- V2Ni in Fm-3m, No. 225, under an applied pressure of 3 GPa: PET-OMat-S (machine-learned potential) (remark: without LO-TO splitting) top zone-centre optical mode 236 cm⁻¹
- ordered MgSe0.25Te0.75 in P3m1, No. 156, biaxially strained by -1.5% in the (0001) plane, cell otherwise fixed: DFT-LDA (remark: without LO-TO splitting) top zone-centre optical mode 320 cm⁻¹
- Sc3GaAlN5 in Cm: MACE-MPA-0 (machine-learned potential) (remark: without LO-TO splitting) top zone-centre optical mode 610 cm⁻¹
- omega-phase Ti: r²SCAN (remark: without LO-TO splitting) top zone-centre optical mode 235 cm⁻¹
- Cd3Zn2S3Se2 in Cm, No. 8: Stillinger-Weber (force field) (remark: without LO-TO splitting) top zone-centre optical mode 429 cm⁻¹
- BaAl2TiO6 in I-42m: rigid-ion Morse (force field) (remark: without LO-TO splitting) top zone-centre optical mode 822 cm⁻¹
- Cu2O in Pn-3m, No. 224, uniaxial strain ε = +3% along [111]: DFT-LDA (remark: without LO-TO splitting) top zone-centre optical mode 700 cm⁻¹; vs experiment: unstrained Cu2O (cuprite, Pn-3m): highest zone-centre phonon = 605 cm⁻¹ (single crystal, infrared reflectance with Kramers-Kronig transformation)
- ZrTiSi2 in Cmmm: DFT-LDA (remark: without LO-TO splitting) top zone-centre optical mode 357 cm⁻¹
- Y2ScInN4 in Cm, -1% biaxial strain in the (001) plane: r²SCAN (remark: without LO-TO splitting) top zone-centre optical mode 607 cm⁻¹
- KYCr2O6 in P4/mmm, No. 123: PET-OMat-S (machine-learned potential) (remark: without LO-TO splitting) top zone-centre optical mode 623 cm⁻¹
- ZrWGe in Ima2, No. 46: PET-OMAD-S (machine-learned potential) (remark: without LO-TO splitting) top zone-centre optical mode 299 cm⁻¹
- ScPb2TaO6 in Amm2, No. 38: MACE-MPA-0 (machine-learned potential) (remark: without LO-TO splitting) top zone-centre optical mode 710 cm⁻¹; vs experiment: ScPb2TaO6 (Fm-3m): highest zone-centre phonon = 830 cm⁻¹ (Raman scattering)
- RuSi in P213, No. 198, in the CoSi lattice: PET-MAD-S 1.6 (machine-learned potential) (remark: without LO-TO splitting) top zone-centre optical mode 576 cm⁻¹
- B2 NiAl, uniaxial strain ε = -1.6% along [001]: GGA-PBE (remark: without LO-TO splitting) top zone-centre optical mode 292 cm⁻¹
- ordered Hg0.5Zn0.5S in R3m, No. 160: DFT-LDA (remark: without LO-TO splitting) top zone-centre optical mode 336 cm⁻¹
- Pd3In2PCl in R3m, No. 160: SevenNet-l3i5 (machine-learned potential) (remark: without LO-TO splitting) top zone-centre optical mode 388 cm⁻¹
- InBiPBr, sheet, biaxially strained in plane by +4%: GGA-PBE (remark: without LO-TO splitting) top zone-centre optical mode 235 cm⁻¹
- MgSnN2 in R3m, No. 160: PET-MAD-S 1.6 (machine-learned potential) (remark: without LO-TO splitting) top zone-centre optical mode 697 cm⁻¹
- wurtzite GaSb in P63mc, No. 186: PBE+D4 (remark: without LO-TO splitting) top zone-centre optical mode 225 cm⁻¹; vs experiment: GaSb (F-43m): highest zone-centre phonon = 226 cm⁻¹ (by Raman scattering, on a bulk sample)
- zincblende CuCl in F-43m, No. 216, biaxially strained by +1.5% in the (110) plane, cell otherwise fixed: PBE+D3(BJ) (remark: without LO-TO splitting) top zone-centre optical mode 151 cm⁻¹; vs experiment: unstrained CuCl (F-43m): highest zone-centre phonon = 166 cm⁻¹ (4.2 K, inelastic neutron scattering)
- LiLaCdP2 in Pmmm: MACE-MPA-0 (machine-learned potential) (remark: without LO-TO splitting) top zone-centre optical mode 333 cm⁻¹
- La3SiI5 in P-1, No. 2: PET-OMAD-S (machine-learned potential) (remark: without LO-TO splitting) top zone-centre optical mode 556 cm⁻¹
- AlNbO4 in I-4m2, No. 119: GGA-PBEsol (remark: without LO-TO splitting) top zone-centre optical mode 699 cm⁻¹
- antiperovskite Ca3PbO, under an applied pressure of 1 GPa: GGA-PBEsol (remark: without LO-TO splitting) top zone-centre optical mode 299 cm⁻¹